Within GGA-PBEsol, wurtzite MgTe (P63mc, hexagonal) (started as Cmc21) is found to have a lowest optical phonon frequency at Γ (imaginary shown as negative) of 36.35 1/cm and a direction-averaged optical dielectric constant of 5.574. NaAlSi (sodium aluminum silicide) (P4/nmm, tetragonal) (+0.5% biaxial strain in the (110) plane) was studied in GGA-PBE, where its lowest optical phonon frequency at Γ (imaginary shown as negative) equals 98.44 1/cm. WC-type TaN (+2.4% biaxial strain in the (0001) plane) was studied in r²SCAN, where its lowest optical phonon frequency at Γ (imaginary shown as negative) equals 499.4 1/cm. Within EAM (force field), the Co-Cu-Al compound CoCu2Al (R-3m, rhombohedral) is found to have a lowest optical phonon frequency at Γ (imaginary shown as negative) of 69.79 1/cm. Ge3 Ir3 Pd1 Si1 (Pm, monoclinic) was studied in MACE-MPA-0 (machine-learned potential), where its lowest optical phonon frequency at Γ (imaginary shown as negative) equals 73.94 1/cm. ordered LaI1.5Br1.5 (P-6, hexagonal) was studied in GGA-PBEsol, where its lowest optical phonon frequency at Γ (imaginary shown as negative) equals 60.15 1/cm. ErTaO4 (erbium tantalum oxide) (I-4m2, tetragonal) was studied in MACE-MPA-0 (machine-learned potential), where its lowest optical phonon frequency at Γ (imaginary shown as negative) equals 37.20 1/cm. Ga1 O4 P1 (I-4, tetragonal) (on the lattice of AlPO4) was studied in GGA-PBEsol, where its lowest optical phonon frequency at Γ (imaginary shown as negative) equals 120.0 1/cm, its direction-averaged optical dielectric constant equals 2.404, its long-wavelength refractive index n_∞ averaged over polarisation directions equals 1.550 and its double refraction (n_e − n_o) equals 0.006. As measured, unstrained Ga1 O4 P1 (P3121) has an electronic permittivity of 2.57 (optical). As measured, unstrained Ga1 O4 P1 (cristobalite type) has a refractive index of 1.56 (at 589 nm).